hexagonal yttrium manganate [P6₃cm] was studied in HSE06 hybrid DFT, where its theoretical electronic band gap equals 2.64 eV. In the lab, it shows an optical gap of 1.35 eV (powder, absorption edge). Within B3LYP, LuCo₃ intermetallic [R-3m] is found to have a formation energy of -0.16 eV atom⁻¹. Within GGA-PBE, cerium monosilicide [Pnma] is found to have an average volume per atom of 23.3 Å³ per atom. Experiment gives CeSi (Pnma) a volume of 24.42 Å³/atom (diffraction). MnGeAs2 [I-42d] was studied in GGA-PBE, where its μ_spin(Mn) equals 3.72 Bohr magnetons. aluminium antimonide [F-43m] was studied in PET-OMAD, harmonic, on a structure that the potential relaxed and DFT didn't (remark: without LO-TO splitting), where its highest-frequency Γ mode without LO–TO splitting equals 309 1/cm. In the lab, it shows a highest zone-centre phonon of 319 cm⁻¹ (infrared reststrahlen reflectivity). thallium tantalum sulfide (Tl₃TaS₄) [I-43m] was studied in r2SCAN meta-GGA, where its average volume per atom equals 29.1 Å³ per atom. When it is measured, the volume is 28.20 Å³/atom (diffraction). cubic rubidium calcium trifluoride was studied in BEEF-vdW, where its G_iso equals 26.4 GPa, its isotropic Young's modulus equals 66.1 GPa, its isotropic Poisson's ratio equals 0.253, its elastic modulus C11 equals 91.8 GPa, its elastic modulus C12 equals 21.0 GPa and its elastic modulus C13 equals 21.0 GPa. Experiment gives it a shear modulus of 27.28 GPa (cubic perovskite, 298 K, Hill average of measured single-crystal elastic constants, ultrasonic pulse) and a Poisson's ratio of 0.27 (cubic perovskite, 298 K, Hill average of measured single-crystal elastic constants, ultrasonic pulse). monoclinic Ga2S3 [Cc] was studied in OFR2, where its average volume per atom equals 21.4 Å³ per atom. Measurements on it find a volume of 21.34 Å³/atom (294 K, diffraction).